{"compound": "CoZn2O3", "space_group": "Cmc21", "system": "spins ferromagnetic", "method": "DFT (PBE)", "lattice constant a [Å]": 3.265, "lattice constant b [Å]": 17.04, "lattice constant c [Å]": 5.280, "density [g/cm³]": 5.373, "mean distance to the nearest neighbour [Å]": 1.990}
{"compound": "monoclinic ordered Sc0.5In0.125Al0.25Ga0.125N", "space_group": "P2/m, no. 10", "method": "r2SCAN+rVV10", "calculated band gap [eV]": 1.3}
{"compound": "tetragonal zirconium orthosilicate (ZrSiO4)", "space_group": "I4_1md, no. 109", "observed": "ZrSiO4 (phase not stated): formation enthalpy = -2033.4 kJ/mol, or -3.5125 eV/atom (298 K)", "method": "DFT (PBEsol)", "formation energy [eV/atom]": -3.0}
{"compound": "monoclinic scandium orthoaluminate (ScAlO3)", "space_group": "C2/m, no. 12", "system": "-2.25% (001) biaxial strain, out-of-plane dimension fixed", "method": "r2SCAN meta-GGA", "calculated band gap [eV]": 4.6}
{"compound": "tetragonal Au2NNa", "space_group": "P4/mmm, no. 123", "method": "HSE06 hybrid DFT", "calculated band gap [eV]": 0.2}
{"compound": "alpha-NiS", "space_group": "P63/mmc", "system": "+1.2% shear strain between [11-20] and [1-100]", "observed": "unstrained NiS (R3m): highest zone-centre phonon = 370 cm⁻¹ (Raman)", "method": "CHGNet 0.3.0 (machine-learned potential)", "remark": "without LO-TO splitting", "highest zone-center phonon frequency [cm-1]": 145}
{"compound": "tetragonal caesium lead iodide (CsPbI3)", "space_group": "I4/mcm, no. 140", "method": "PBE0@PBE", "remark": "doubtful: the k-mesh, or the interpolation on it, may be too coarse", "calculated band gap [eV]": 2.5}
{"compound": "monoclinic NbO5Ta", "space_group": "Pm, no. 6", "system": "+1% (001) biaxial strain", "method": "DFT (PBEsol)", "remark": "doubtful", "mean electron effective mass [m_e]": 0.43}
{"compound": "ZrN", "space_group": "P63/mmc", "observed": "ZrN (Fm-3m): volume = 11.99 Å³/atom (diffraction)", "method": "DFT-LDA", "volume [Å³/atom]": 12}
{"compound": "monoclinic ordered In0.5Ga0.5P", "space_group": "Cm, no. 8", "observed": "In0.5Ga0.5P (alloy, F-43m): electron mass = 0.092 m_e (film, optically detected cyclotron resonance)", "method": "PBE+D3", "mean electron effective mass [m_e]": 0.08}
{"compound": "trigonal BiMg2SbYb", "space_group": "P3m1, no. 156", "system": "uniaxially strained by -0.75% along [0001]", "method": "SevenNet-l3i5 (machine-learned potential)", "remark": "without LO-TO splitting", "highest zone-center phonon frequency [cm-1]": 211}
{"compound": "Ga4Te2SeS", "system": "sheet, -1% uniaxial strain along a shortest lattice vector", "method": "HSE06@PBE", "remark": "doubtful", "electron affinity [eV]": 3.6}
{"compound": "rhombohedral HfO6SnZn2", "space_group": "R3, no. 146", "method": "HSEsol", "calculated band gap [eV]": 4.2}
{"compound": "B1 lanthanum monophosphide", "method": "DFT (PBEsol)", "shear modulus (Hill average) [GPa]": 47.37, "Young's modulus (Hill average) [GPa]": 118.3, "elastic constant C11 [GPa]": 182.3, "elastic constant C12 [GPa]": 26.80, "elastic constant C44 [GPa]": 33.60, "Poisson's ratio (Hill average)": 0.249}
{"compound": "tetragonal La2PbS6Sn", "space_group": "I4/m, no. 87", "method": "DFT (PBE)", "mean electron effective mass [m_e]": 0.88}
{"compound": "cubic CLa3Y", "space_group": "Pm-3m, no. 221", "method": "DFT (PBEsol)", "lowest optical phonon at the zone centre (negative if imaginary) [cm⁻¹]": 60.99}